Zn3HgSe4 (P3m1) / r2SCAN meta-GGA / bulk modulus 60 GPa
Ag2NaSbS4 (I-42m) / PET-OMAD-S (machine-learned potential) / bulk modulus 39 GPa
AuCu3Sn4 (P-6m2) / PET-OMAD-S (machine-learned potential) / bulk modulus 85 GPa
NiCoIrNb (Pmmm) / PET-OMat-S (machine-learned potential) / bulk modulus 234 GPa
NiFeMn6 (Pm-3) / SevenNet-l3i5 (machine-learned potential) / bulk modulus 215 GPa
Hg4SeTe3 (P3m1) / Stillinger-Weber (force field) / bulk modulus 44 GPa
CaMg2Sb2 (P-3m1) / r2SCAN meta-GGA / bulk modulus 44 GPa
Th (Fm-3m), started as fcc / r2SCAN meta-GGA / bulk modulus 51 GPa [measured: bulk modulus 58.1 GPa (0 K)]
Al4NP2As (R3m) / GFN1-xTB (tight binding) / bulk modulus 72 GPa
W2Ti (I4/mmm) / EAM (force field) / bulk modulus 221 GPa
ZrSe2 (P-3m1) / PET-OMAD-S+D3(BJ) (machine-learned potential) / bulk modulus 44 GPa
WNb2TaSi4 (R3m) / PET-OMAD-S (machine-learned potential) (remark: doubtful: it relaxed to a cell whose proportions differ from the given one's by over 8%) / bulk modulus 162 GPa
diamond-cubic Ge (Fd-3m) / GFN1-xTB (tight binding) / bulk modulus 70 GPa [measured: bulk modulus 75 GPa (diamond, 300 K)]
Zn4Se3Te (Pmm2) / PET-MAD-S 1.6 (machine-learned potential) / bulk modulus 56 GPa
Mo2W2Se7Te (Pm) / PET-OMAD-S+D3(BJ) (machine-learned potential) / bulk modulus 72 GPa
Mg2Ge (Fm-3m), on the lattice of Mg2Sn / r2SCAN meta-GGA / bulk modulus 25 GPa [measured: unstrained Mg2Ge (Fm-3m): bulk modulus 54.6 GPa (single crystal, from measured single-crystal elastic constants)]
B4SbAs2P (P-42m) / PET-OMat-S (machine-learned potential) / bulk modulus 122 GPa
TiCoAgAl (P4mm) / DFT (PBE) / bulk modulus 128 GPa
CuZr2Se4 (Fd-3m) / GFN1-xTB (tight binding) / bulk modulus 70 GPa
Mn4Te3Se (R-3m) / MACE-MPA-0 (machine-learned potential) / bulk modulus 45 GPa
W3TiS3Se5 (P3m1) / GFN1-xTB (tight binding) / bulk modulus 56 GPa
YPbPSe (P4/mmm) / MACE-MPA-0 (machine-learned potential) / bulk modulus 63 GPa
TaIrCo2 (P4/mmm) / SevenNet-0 (machine-learned potential) / bulk modulus 227 GPa
zinc-blende ZnSe (F-43m) / r2SCAN meta-GGA / bulk modulus 66 GPa [measured: bulk modulus 62.4 GPa]